DFT results

r²SCAN0 gives δ-gallium selenide a calculated Eg (direct) of 2.747 eV. When GaSe (P63mc) is measured, the band gap is 2.3 eV (film, 3 layers, 77 K, scanning tunnelling spectroscopy).
DD-r²SCANH gives Au2Tl2I3Br5 (space group P1) a calculated energy gap of 1.31 eV.
TM gives TaGa2Al3 (space group P-4m2) a N(E) within ~0.2 eV of EF of 0.450 states/eV per atom.
PBEsol+DMFT predicts that CrCo3 (space group Pm-3m) (on the lattice of CrPd3) has a maximum dynamically screened moment of a d shell in the paramagnetic state of 4.446 Bohr magnetons and an instantaneous d-shell moment (maximum over sites) of 4.517 Bohr magnetons.
r²SCAN gives CuAgIn2Se2Te2 (space group P1) (+0.75% shear strain between [010] and [100]) a strain energy of 0.127 meV/atom and a shear stress σs of 0.187 GPa.
SCAN+rVV10 gives Nb6IrRh (space group Pm-3) a N(E) within ~0.4 eV of EF of 0.711 states/eV per atom and an energy of mixing ΔE_mix (reference states: Nb3Rh and Nb3Ir, both in space group Pm-3n) of 0.292 meV/atom.
HSE gives MgIrGa (space group I4mm) (+1% biaxial strain in the (001) plane) a N(E) within ~0.2 eV of EF of 0.263 states/eV per atom, a mean Fermi speed of 3.268 10⁵ m/s, a strain energy of 2.360 meV/atom and an avg. in-plane stress (+ = tension) of 2.376 GPa.
MACE-MPA-0 (machine-learned potential) gives CaScZnGa (space group F-43m) a bulk modulus B0 of 53 GPa.
GGA-PBEsol gives Ga2Al2Bi3Sb (space group C2) a VRH shear modulus G of 23.44 GPa, a Young's modulus E in the Hill approximation of 59.87 GPa, a largest normal-mode wavenumber at the simulation cell's Brillouin-zone center of 293.3 1/cm, an energy of mixing ΔE_mix (reference states: GaAlBi2 and GaAlSb2, both in space group I-42d) of 3.190 meV/atom, a Poisson's ratio (Voigt–Reuss–Hill average) of 0.277 and a longitudinal wave velocity of the polycrystalline aggregate of 3.476 km/s.
r²SCAN predicts that SrAgBi (space group I41md) (at 1 GPa) has a lowest Γ-point phonon frequency excluding acoustic modes (imaginary reported as negative) of 25.73 1/cm.
optB86b-vdW predicts that PbNbP2O8 (space group C2/m) (remark: doubtful: a missing or small moment may come from starting with too little spin, or none) has a calculated energy gap of 0.00 eV.
r²SCAN predicts that pyrite-type platinum diantimonide (-1.5% biaxial strain in the (001) plane) has a N(E) within ~0.4 eV of EF of 0.128 states/eV per atom, a strain energy of 9.102 meV/atom and an avg. in-plane stress (+ = tension) of -4.392 GPa.
HSE gives Li6S2Se (space group I4/mmm) (-1.5% biaxial strain in the (001) plane) a calculated Eg (direct) of 4.403 eV.
HSE gives Al5P2AsSb2 (space group R3m) a volume of 24.3 Å³ per atom.
r²SCAN gives Ta6W4CuRh (space group I4/mmm) a mass per unit volume of 16.72 g/cm³, an avg. NN distance rNN of 2.759 angstrom, a lattice parameter a of 4.572 angstrom, a c-axis lattice parameter of 18.88 angstrom, a mean nearest-neighbour (NN) distance of copper for a coordination number of 14 of 2.944 angstrom and a mean nearest-neighbour (NN) distance of rhodium for a coordination number of 14 of 2.948 angstrom.
WC predicts that tantalum diarsenide (space group P4/nmm) has an enthalpy of formation of -0.26 eV/atom.